Simulation summary

Q: What does BLYP give for γ-TiCu in P4/nmm, #129?
A: The DOS within ~0.2 eV of EF is 0.624 states/eV per atom and the average vF is 3.834 10⁵ m/s.

Q: What does DFT-PBE give for Ga3Al3As5Sb in Cm, #8?
A: The me* is 0.05 m₀.

Q: What does PET-MAD-S 1.6 (machine-learned potential) give for ScInN2 in R-3m (+1.5% uniaxial strain along [1-100])?
A: The strain energy Es is 2.680 meV per atom and the uniaxial stress σ (positive in tension) is 4.732 GPa.

Q: What does DFT-PBEsol give for Mn2CoNi in Pmmm, #47 (-2% biaxial strain in the (001) plane)?
A: The atomic volume is 10 Å^3/atom.

As measured, Fe4N (Pm-3m) has a bulk modulus of 155 GPa (high-pressure X-ray diffraction at room temperature).
Task: estimate the SevenNet-l3i5 (machine-learned potential) result for Fe4N in Pm-3m.
Answer: bulk modulus B 549 GPa

Measurements on CdCl2 (R-3m) find a volume of 24.94 Å³/atom (diffraction).
Q: What does r2SCAN+rVV10 give for CdCl2 in R-3m, #166?
A: The atomic volume is 25 Å^3/atom.

Task: estimate the HSE06@PBE result for Li3YBr6 in Fm-3m, #225.
Answer: calculated Eg^dir 3.991 eV

Task: estimate the SevenNet-l3i5+D3(BJ) (machine-learned potential) result for Cd2AsI in R3m, #160 (remark: without LO-TO splitting).
Answer: highest phonon wavenumber at q = 0 (without LO–TO splitting) 200 cm⁻¹